Calculations on W4SiC3 (Fmm2) with AM05 yield an electronic DOS in a window of about ±0.4 eV centered on the Fermi energy of 0.255 states/eV per atom.
Calculations on V6Mn4CoPd (I4/mmm) with r²SCAN (remark: doubtful) yield an electronic DOS in a window of about ±0.4 eV centered on the Fermi energy of 0.754 states/eV per atom, a spin polarization around the Fermi energy of 17.65 %, a VRH shear modulus G of 71.68 GPa, a Young's modulus E in the Hill approximation of 173.6 GPa, a maximum zone-centre phonon frequency ω_max of the modelled cell of 294.3 cm-1 and a max. atomic spin moment ms of 2.843 μ_B.
With PBEsol, we obtain for Ta3NbGa2B2 (Cm) an electronic DOS in a window of about ±0.4 eV centered on the Fermi energy of 0.332 states/eV per atom, a VRH shear modulus G of 112.0 GPa, a Young's modulus E in the Hill approximation of 278.3 GPa, a maximum zone-centre phonon frequency ω_max of the modelled cell of 730.0 cm-1, an alloy formation enthalpy from the R3m parent compounds Ta2GaB and Nb2GaB of 1.434 meV/atom and a Voigt-Reuss-Hill Poisson ratio ν_VRH of 0.242.
Calculations on Pt5Se6Te4 (P3m1) (P = 1.5 GPa) with r2SCAN+D3(BJ) yield an electronic DOS in a window of about ±0.4 eV centered on the Fermi energy of 0.300 states/eV per atom.
With vdW-DF-cx, we obtain for ZnSi (Pnma) (in the MgSi lattice) an electronic DOS in a window of about ±0.4 eV centered on the Fermi energy of 0.302 states/eV per atom.
Calculations on CoPdNi2N (P4/mmm) with vdW-DF-cx (remark: not the ground state) yield an electronic DOS in a window of about ±0.4 eV centered on the Fermi energy of 1.402 states/eV per atom and a max. atomic spin moment ms of 1.339 μ_B.
Calculations on YSc3Al4Pb4 (Cm) (in the YSc3Al4Ge4 lattice) with r²SCAN yield an electronic DOS in a window of about ±0.4 eV centered on the Fermi energy of 0.314 states/eV per atom.
Calculations on AlB2-type NbB2 with PBEsol yield an electronic DOS in a window of about ±0.4 eV centered on the Fermi energy of 0.339 states/eV per atom.
Calculations on Nb6PtAu (Pm-3) with HSE06 yield an electronic DOS in a window of about ±0.4 eV centered on the Fermi energy of 0.815 states/eV per atom.
With LDA, we obtain for SrCaRu2P2 (Imma) an electronic DOS in a window of about ±0.4 eV centered on the Fermi energy of 0.555 states/eV per atom.
Calculations on CaZn2Al2 (Fmmm) with PBEsol yield an electronic DOS in a window of about ±0.4 eV centered on the Fermi energy of 0.354 states/eV per atom.
Calculations on AuIn4 (Ccce) with PBEsol+D3 yield an electronic DOS in a window of about ±0.4 eV centered on the Fermi energy of 0.390 states/eV per atom.
Calculations on Ag3NiIn2 (Pm) with HISS (remark: doubtful: it relaxed to a cell whose proportions differ from the given one's by over 8%) yield an electronic DOS in a window of about ±0.4 eV centered on the Fermi energy of 0.260 states/eV per atom.
With r²SCAN, we obtain for ZrSc3Fe2Pd2 (I4mm) an electronic DOS in a window of about ±0.4 eV centered on the Fermi energy of 0.473 states/eV per atom, a maximum zone-centre phonon frequency ω_max of the modelled cell of 296.2 cm-1 and an alloy formation enthalpy from the P4/mmm parent compounds Zr2FePd and Sc2FePd of 3.876 meV/atom.
Calculations on Sc2ZrPdPt2 (C2/c) (+2% biaxial strain in the (001) plane, other dimensions held) with HSE06 yield an electronic DOS in a window of about ±0.4 eV centered on the Fermi energy of 0.390 states/eV per atom, an E_strain of 14.35 meV/atom and a direction-averaged in-plane stress σip (positive for tension) of 5.836 GPa.
Calculations on Ta2TiFe3Co3Si3 (Imm2) with rVV10 yield an electronic DOS in a window of about ±0.4 eV centered on the Fermi energy of 0.427 states/eV per atom, a spin polarization around the Fermi energy of 75.84 % and a max. atomic spin moment ms of 0.916 μ_B.
Calculations on PrMn2Ge2 (I4/mmm) with PBEsol (remark: doubtful: the run may have ended in a false, metastable or unconverged electronic or spin state) yield an electronic DOS in a window of about ±0.4 eV centered on the Fermi energy of 2.021 states/eV per atom, a spin polarization around the Fermi energy of 61.67 % and a max. atomic spin moment ms of 1.923 μ_B. When PrMn2Ge2 (I4/mmm) is measured, the ordered moment is 3.23 μB (for Mn, 10 K, neutron diffraction).
Calculations on CaAl2Ge2 (C2/m) with r2SCAN+SOC yield an electronic DOS in a window of about ±0.4 eV centered on the Fermi energy of 0.080 states/eV per atom.
Calculations on CrMoSi4C6 (P3m1) with TPSS yield an electronic DOS in a window of about ±0.4 eV centered on the Fermi energy of 0.219 states/eV per atom, a spin polarization around the Fermi energy of 15.08 % and a max. atomic spin moment ms of 1.806 μ_B.
Calculations on Ga3NSbAs (Cc) with PBEsol yield an electronic DOS in a window of about ±0.4 eV centered on the Fermi energy of 0.096 states/eV per atom, a VRH shear modulus G of 42.83 GPa, a Young's modulus E in the Hill approximation of 108.7 GPa, a maximum zone-centre phonon frequency ω_max of the modelled cell of 577.1 cm-1, an alloy formation enthalpy from the Imm2 parent compounds Ga3NAs2 and Ga3NSb2 of 16.57 meV/atom and a Voigt-Reuss-Hill Poisson ratio ν_VRH of 0.269.
With LDA, we obtain for Zn2YSi2 (P4/mmm) an electronic DOS in a window of about ±0.4 eV centered on the Fermi energy of 0.323 states/eV per atom and a maximum zone-centre phonon frequency ω_max of the modelled cell of 482.0 cm-1.
Calculations on Ba3FeBi2O9 (P-3m1) (P = 6 GPa) with HSE06 yield an electronic DOS in a window of about ±0.4 eV centered on the Fermi energy of 0.058 states/eV per atom, a spin polarization around the Fermi energy of -38.12 % and a max. atomic spin moment ms of 4.084 μ_B.
Calculations on Ta2WN3 (P-62c) (in the Ta2NbN3 lattice) with HSE03+SOC yield an electronic DOS in a window of about ±0.4 eV centered on the Fermi energy of 0.306 states/eV per atom.
With HSE06, we obtain for Zr2AlN (C2/m) an electronic DOS in a window of about ±0.4 eV centered on the Fermi energy of 0.298 states/eV per atom and a maximum zone-centre phonon frequency ω_max of the modelled cell of 532.5 cm-1.